Computed values

As₂OPb₄ (I4mm, #107)
functional: hybrid DFT (HSE06)
remark: doubtful: it includes the strain energy of another functional's geometry
formation energy: -0.2 eV per atom

Ni₅Pu (P6/mmm, #191), +0.5% isotropic strain within the (0001) plane
functional: DFT (PBEsol)
out-of-plane strain normal to (0001): -0.330 %

Fe₄MnNi₂Pt₄Ru (P4mm, #99)
functional: hybrid DFT (HSE06)
remark: doubtful
formation energy: -0.4 eV per atom

Ge₂HfO₈Sn (C2/m, #12)
functional: DFT (r2SCAN)
formation energy: -2.3 eV per atom

WC-type SeZr
functional: GFN1-xTB (tight binding)
single-crystal elastic constant C13: 30.78 GPa
single-crystal elastic constant C33: 96.31 GPa
single-crystal elastic constant C44: 23.53 GPa
Hill-averaged Poisson ratio: 0.267
aggregate compressional wave velocity VP: 3.697 km s⁻¹
vt (polycrystal): 2.086 km s⁻¹

Al₄CoCu₂ (Cmmm, #65)
functional: MS0
density of states N(E) averaged over approximately EF ± 0.2 eV: 0.273 states/eV per atom

CoNi₄Pd (C2/m, #12), uniaxial strain ε = +1.5% along [100]
functional: PET-OMat-S (machine-learned potential)
cell volume per atom: 12 Å³/atom

CS₂ (P4₂/mnm, #136), under an applied pressure of 1.5 GPa
functional: optB88-vdW
remark: doubtful
mh* (harmonic average over directions): 0.807 m0

Br₃CsPb (Cmcm, #63), uniaxial strain ε = +1% along [100]
functional: N12
cell volume per atom: 40 Å³/atom
experimental value: unstrained Br3CsPb (Pnma): volume = 39.83 Å³/atom (diffraction)

Sr2TaNO3 (Immm), +3% biaxial strain in the (001) plane
functional: DFT (PBEsol)
calculated bandgap: 0.6 eV

TaPd (P4/nmm)
functional: EAM (force field)
remark: doubtful: it relaxed to a cell whose proportions differ from the given one's by over 8%
Voigt–Reuss–Hill shear modulus: 45.59 GPa
Young's modulus E in the Hill approximation: 125.4 GPa
single-crystal elastic constant C11: 192.2 GPa
single-crystal elastic constant C12: 154.2 GPa
single-crystal elastic constant C13: 156.9 GPa
single-crystal elastic constant C33: 190.9 GPa

C10H24P2O4 (C2/m), +1% uniaxial strain along [001]
functional: DFT (LDA)
calculated minimum direct band gap: 3.218 eV